DFT results

formula & symmetry & case & method & remark & ionization potential [eV] & lab value \\
\hline
beta-OsP$_4$ (001) & - & 18.7 Å film & HSE06 & - & 5.54 & - \\
Ca2Pb & Pnma & (100) surface, 7.4 Å film & vdW-DF2 & - & 3.23 & - \\
ReTe$_2$ & - & neutral Te vacancy (VTe) (site 1 of 4) in a sheet, 36-atom cell & HSE06 & doubtful & 4.68 & - \\
Mo$_2$SSe$_2$Te & - & 2D sheet & mTASK & doubtful & 4.79 & - \\
Pt$_3$S$_2$Se$_4$ & - & 2D sheet & r2SCAN & - & 6.02 & - \\
YSeF (11-20) & No. 194 & 7.9 Å film & HSE06 & - & 6.13 & - \\
CaSn2Te3 & Immm & (010) surface, 9.4 Å film & HSE03 & - & 4.32 & - \\
Sr$_3$SiO (100) & No. 62 & 7.1 Å film & HSE06 & - & 2.09 & - \\
Rb$_2$NaRhCl$_6$ (10-10) & No. 164 & 12.0 Å film & PBEsol & - & 5.21 & - \\
Mg2Cd3Te5 & Imm2 & (100) surface, 6.9 Å film & WC & - & 5.37 & - \\
CaP$_4$ (010) & No. 14 & 7.7 Å film & PBEsol & - & 4.37 & - \\
HfSeH$_2$ & No. 166 & 2D sheet, 2 layers & rev-vdW-DF2 & - & 5.67 & - \\
BaSn2Te3 & Pmc21 & (110) surface, 8.2 Å film & PBEsol & - & 4.38 & - \\
PbSn$_2$Te$_3$ (100) & No. 71 & 11.2 Å film & HSE06 & - & 4.43 & - \\
Fr$_5$Br$_4$I (100) & No. 71 & 7.9 Å film & r²SCAN+D3(BJ) & - & 5.31 & - \\
SnZnS$_2$ & No. 8 & 2D sheet, 3 layers & r²SCAN+D3(BJ) & doubtful & 6.10 & - \\
MgCdS$_2$ (100) & No. 115 & 6.1 Å film & HSE06 & - & 6.52 & - \\
FrZnBi (11-20) & No. 187 & 11.7 Å film & r²SCAN+SOC & - & 3.16 & - \\
BeZnSe$_2$ (010) & No. 31 & 7.6 Å film & PBEsol & - & 5.68 & - \\
BaGaAlTe$_4$ (100) & No. 125 & 4.2 Å film & HSE06 & - & 5.76 & - \\
PbVAsO$_6$ (11-20) & No. 149 & 7.5 Å film & HSE06 & - & 7.70 & - \\
ZrS$_2$ & No. 166 & 2D sheet, 1 layer & r²SCAN+D3(BJ)-ATM & - & 6.80 & ZrS2 (P-3m1): ionisation energy = 6.9 eV (single crystal, (001) face, photoemission threshold) \\
Na2K3RbAs2(11-20) surface & No. 156 & 5.3 Å thick film & LDA & - & 2.55 & - \\
Sn$_2$GeSi$_2$ (110) & No. 12 & 8.2 Å film, hydrogen-capped & r2SCAN & - & 4.92 & - \\